Calculated properties

Task: estimate the rigid-ion Morse (force field) result for SnGe2SiO8 in Cmm2.
Answer: compression modulus 270 GPa

Q: What does PBE give for GaIn2AsSb2 in P3m1?
A: The crystal density is 5.337 g/cc, the average nearest-neighbor distance ⟨d_NN⟩ is 2.696 Å, the unit-cell parameter a is 4.489 Å, the lattice constant c is 11.01 Å and the average In-site bond length (4 nearest neighbors) is 2.768 Å.

Q: What does GW (G0W0@PBE) give for KBr in Pm-3m?
A: The calculated smallest direct gap is 6.820 eV.
When KBr (rock-salt, Fm-3m) is measured, the band gap is 7.5 eV (approximate).

Task: estimate the rigid-ion Morse (force field) result for cassiterite (SnO2).
Answer: E − E(Pa-3) -131.0 meV/atom

Q: What does PBE+D3(BJ) give for YAsSe2Te2 in P-6m2?
A: The average volume per atom is 26.9 Å³ per atom.

Task: estimate the rigid-ion Morse (force field) result for MgGeO3 in R32.
Answer: Hill shear modulus 96.54 GPa, Hill-averaged Young's modulus 249.0 GPa, elastic stiffness c11 326.5 GPa, elastic stiffness c12 139.2 GPa, elastic stiffness c13 110.8 GPa and elastic stiffness c33 401.5 GPa

Task: estimate the GW (G0W0@PBE) result for zinc-blende AlAs.
Answer: calculated band gap 2.05 eV
In experiments on it, the band gap is 2.16 eV.

Task: estimate the revPBE result for AuInSn3 in Cc (+1% biaxial strain in the (100) plane).
Answer: average volume per atom 27.5 Å³ per atom

Task: estimate the GW (G0W0@PBE) result for LaNbO4 in P-4m2 (on the lattice of YNbO4).
Answer: calculated band gap 2.02 eV
As measured, LaNbO4 (C2/c) has an optical gap of 4.35 eV (from a fit that allows for excitons, at an unstated temperature, by diffuse reflectance, on a powder).

Task: estimate the PBEsol result for Ba2SrTi3O9 in Cmmm (at 5 GPa) (remark: doubtful).
Answer: direction-averaged hole mass m_h (harmonic mean) 1.110 m₀

Task: estimate the PBEsol result for NiAs-type NiTe in P63/mmc (+0.5% biaxial strain in the (0001) plane) (remark: without LO-TO splitting).
Answer: highest Γ-point phonon frequency 220 1/cm

Task: estimate the LDA result for ordered In0.6Ga0.4Sb in R3m (-1% biaxial strain in the (0001) plane).
Answer: D(E) averaged from about 0.2 eV below to about 0.2 eV above E_F 0.029 states/eV per atom, E(ε) − E(0) 1.970 meV/atom and mean in-plane stress (negative in compression) -1.046 GPa

Q: What does SevenNet-l3i5 (machine-learned potential) give for Sc2InGaO6 in R3 (-1.2% biaxial strain in the (0001) plane)?
A: The average volume per atom is 11.7 Å³ per atom.

Q: What does PBEsol give for anti-CdCl2-type Cs2O in R-3m (+2% biaxial strain in the (0001) plane) (remark: doubtful)?
A: The lattice constant c is 20.31 Å and the strain perpendicular to the (0001) plane is -1.632 %.
Experimentally, unstrained Cs2O (anti-CdCl2 type, R-3m) has a = 4.256, c = 18.99 Å (single crystal, single-crystal X-ray diffraction).

Task: estimate the PBEsol result for MnGaSe2Br in P2/m (remark: not the ground state).
Answer: ΔH_f -0.29 eV atom⁻¹

Task: estimate the HSE06@PBE result for GaAl2PAs2 in P3m1.
Answer: calculated band gap 1.97 eV

Task: estimate the PBE result for CaZrSn2Si2 in Imm2.
Answer: D(E) averaged from about 0.2 eV below to about 0.2 eV above E_F 0.526 states/eV per atom

Q: What does rev-vdW-DF2 give for a 2D slab of CPH6F (remark: doubtful)?
A: The valence band maximum below the vacuum level is 6.46 eV.

Q: What does PBEsol give for fluorite-type CoSi2 in Fm-3m (-1.5% biaxial strain in the (110) plane)?
A: The D(E) averaged from about 0.2 eV below to about 0.2 eV above E_F is 0.335 states/eV per atom, the avg. Fermi velocity v_F is 7.515 10⁵ m/s, the E(ε) − E(0) is 6.414 meV/atom and the mean in-plane stress (negative in compression) is -5.542 GPa.

Task: estimate the revPBE result for W2Ti2Si3Ge in Pmm2 (+2% biaxial strain in the (010) plane).
Answer: D(E) averaged from about 0.2 eV below to about 0.2 eV above E_F 0.466 states/eV per atom, E(ε) − E(0) 8.071 meV/atom and mean in-plane stress (negative in compression) 3.934 GPa

Task: estimate the r²SCAN+rVV10 result for NaAgSe in P4/nmm.
Answer: calculated band gap 0.52 eV

Task: estimate the MACE-MPA-0 (machine-learned potential) result for Ca2GeO4 in P-3m1.
Answer: ΔH_f -2.56 eV atom⁻¹

Task: estimate the PET-OMAD-S (machine-learned potential) result for GaAlN2 in P3m1 (+3% biaxial strain in the (0001) plane).
Answer: E(ε) − E(0) 24.76 meV/atom and mean in-plane stress (negative in compression) 11.46 GPa

Q: What does PBEsol give for antiperovskite Sc3InC in Pm-3m?
A: The crystal density is 4.750 g/cc, the average nearest-neighbor distance ⟨d_NN⟩ is 2.440 Å, the unit-cell parameter a is 4.506 Å and the average Sc-site bond length (2 nearest neighbors) is 2.253 Å.
In the lab, it shows a = 4.54 Å (powder).